## SeZr2 [#58]
r2SCAN+rVV10 results
net moment: 0.00 μB per atom

## Sc3Hf5N8 [R-3m], dilute Re solute
r²SCAN results
heat of solution of Re: 2.30 eV
heat of solution of Re at saturation: 2.32 eV
change of volume by one atom of Re: -4.2 Å³

## Cd2Te3Zn [#44]
r2SCAN+rVV10 results
net moment: 0.00 μB per atom

## As2Br2Rb5 [#64]
r2SCAN+rVV10 results
computed band gap: 0.17 eV

## La3Ir2O10 [C2/m]
r²SCAN results
net moment: 0.00 μB per atom

## ilmenite iron titanium trioxide(0001) surface
the study of adsorption in HSE06+D4 (starting from r2SCAN's structures) results
adsorption energy of OH by HSE06+D4: -0.16 eV

## Al3N5Sr3 [#2]
an estimate of Ce³⁺'s light (PBEsol ΔSCF and a learned potential's force constants, scaled to measurement) results
estimated energy of Ce³⁺'s 5d-4f emission: 2.04 eV

## SnTe (stannous telluride) [#160]
r2SCAN+rVV10 results
energy of formation: -0.28 eV per atom
experimental value: SnTe (cubic, Fm-3m): formation enthalpy -61.1 kJ/mol